In experiments on ZnS0.4Se0.6 (alloy, F-43m), the band gap is 2.83 eV (film, optical transmittance). Within DFT (PBE), the (100) surface of Zn5S2Se3 (I-4m2) (8.0 Å film) is found to have a theoretical E_gap of 1.97 eV.
When PbS (Fm-3m) is measured, the band gap is 0.4 eV (galena). rock-salt PbS was studied in WC, where its theoretical width of the largest electronic gap close to EF equals 0.361 eV and its theoretical energy gap between occupied and unoccupied states equals 0.361 eV.
Within DFT (PBE), ordered Ta0.5Nb0.5N(10-10) (P-3m1, trigonal) (film thickness 7.5 Å) is found to have a workfunction of 4.35 eV.
Within r2SCAN meta-GGA, ordered GaAs0.5Sb0.5 (Pmm2, orthorhombic) is found to have a lattice constant a of 4.179 Å, a lattice constant b of 4.180 Å and a c-axis length of 17.66 Å.
A platinum-for-nickel substitution (PtNi) in RuNi (R-3m, rhombohedral) (-0.8% (0001) biaxial strain ({111} of the parent cubic lattice), 6.25% Pt-doped) was studied in DFT-LDA, where its lattice constant a equals 2.549 Å, its c-axis length equals 12.53 Å, its mean dopant-site bond length (CN = 12) equals 2.595 Å and its change in average atomic volume equals 0.972 %.
A film, in (110) orientation, of NiZn (with a thickness of about 12 Å) was studied in DFT (PBE), where its lattice constant a equals 3.283 Å, its lattice constant b equals 3.839 Å, its mean distance to the closest neighbouring atom equals 2.496 Å and its geometric thickness (center to center of the outermost atoms) equals 9.786 Å.
A zirconium-for-tantalum substitution (ZrTa) (site 1 of 2) in Ta3Mo2C5 (C2/m, monoclinic) (1-in-9 replacement) was studied in PET-MAD-S 1.6 (machine-learned potential), where its energy of substitution equals -0.80 eV.
C54 TiGe2(001) (Fddd, orthorhombic) (film thickness 8.8 Å) was studied in DFT (PBE), where its mean distance to the closest neighbouring atom equals 2.619 Å, its separation of the film's two opposite outermost atomic planes equals 6.793 Å and its minimum nearest-neighbour distance equals 2.582 Å.
An antimony-for-selenium substitution (SbSe) (site 2 of 4) in HfMoSe4 (P-3m1, trigonal) (doped with 12.5% antimony) was studied in r²SCAN+rVV10, where its mean density of states in a window of roughly ±0.4 eV centred on EF equals 0.202 states/eV per atom.
A neutral N vacancy (site 1 of 4) in SnGeSiN4 (Cc) (28-atom cell) was studied in DFT (PBEsol), where its avg. 1NN radial relaxation around the defect (+ outward, − inward) equals -0.072 Å and its maximum change in position of a host atom equals 0.410 Å.
ordered In0.75Al0.25N(11-20) (P3m1, trigonal) (film thickness 5.1 Å) was studied in DFT (PBE), where its EA equals 4.65 eV.
Within MACE-MPA-0 (machine-learned potential), Al2TaNbO8 (Cm, monoclinic) is found to have a modulus of rigidity (Hill average) of 73.49 GPa, a Young's modulus E in the Hill approximation of 192.3 GPa, a Γ-point frequency of the computational cell's topmost phonon branch of 888.4 1/cm, a ΔE_mix vs. C2/m AlTaO4 and C2/m AlNbO4 of 0.918 meV atom⁻¹, a ν_VRH of 0.308 and a speed of sound (longitudinal, polycrystalline) of 7.174 km/s.
Li4SrPb3N4 (I-42m, tetragonal) was studied in revTPSS, where its mean density of states in a window of roughly ±0.4 eV centred on EF equals 0.268 states/eV per atom.
hexagonal close-packed Ru(10-10) (film thickness 11.7 Å) was studied in PET-OMAD-S (machine-learned potential), where its γ_surf equals 3.19 J m-2.
Within optB86b-vdW, Pb2SnSiCl12 (C2, monoclinic) (remark: doubtful: it includes the strain energy of another functional's geometry) is found to have a heat of formation of -1.20 eV/atom.
tetragonal WO3(100) (P4/ncc, tetragonal) (film thickness 7.9 Å) was studied in r2SCAN meta-GGA, where its E_vac − E_VBM equals 8.94 eV.